vacancy-ordered double perovskite Cs2TeCl6 (Fm-3m)
functional: DFT (LDA)
V/N: 27.3 A^3/atom
expt.: volume 31.69 Å³/atom (diffraction)

rocksalt ZnS (Fm3̄m, cubic)
functional: DFT-PBE
remark: doubtful
near-Fermi-level density of states (DOS, window half-width ≈ 0.2 eV): 0.112 states/eV per atom

PdBe₅ (F4̄3m, cubic)
functional: PET-OMAD-S (machine-learned potential)
remark: without LO-TO splitting
highest-frequency Γ mode without LO–TO splitting: 878 cm^-1

cristobalite-like GeSe2 (I-42d)
functional: DFT-PBEsol
incompressibility: 18 GPa

rocksalt KBr
functional: PET-OMAD-S (machine-learned potential)
V/N: 35.1 A^3/atom
expt.: volume 35.94 Å³/atom (diffraction)

Al₂Au (Fm3̄m, cubic), lattice parameters set to PtAl₂ values
functional: DFT-PBE
near-Fermi-level density of states (DOS, window half-width ≈ 0.2 eV): 0.297 states/eV per atom
⟨v_F⟩: 10.97 10⁵ m/s
Hill-averaged shear modulus G_H: 40.54 GPa
Hill-averaged Young's modulus: 110.7 GPa
second-order elastic constant C11: 174.3 GPa
second-order elastic constant C12: 118.3 GPa

cristobalite-type BPO₄
functional: DFT (r2SCAN)
average electron effective mass: 0.55 m_0

alpha-Mg₃Sb₂
functional: LDA (VWN)
remark: doubtful: the gap is so narrow that the bands may be crossed or inverted
calculated lowest direct band-gap energy E_dir: 1.000 eV

Sc₄SN₃ (Pm3̄m, cubic)
functional: DFT-PBEsol
incompressibility: 175 GPa

NiW₃ (Pm3̄m, cubic)
functional: DFT-PBEsol
remark: without LO-TO splitting
highest-frequency Γ mode without LO–TO splitting: 227 cm^-1

rhombohedral GeTe
functional: GW (G0W0 from PBE)
calculated lowest direct band-gap energy E_dir: 0.539 eV

GaSrSiH (P3m1, trigonal)
functional: HSE06@PBE
calculated bandgap: 0.88 eV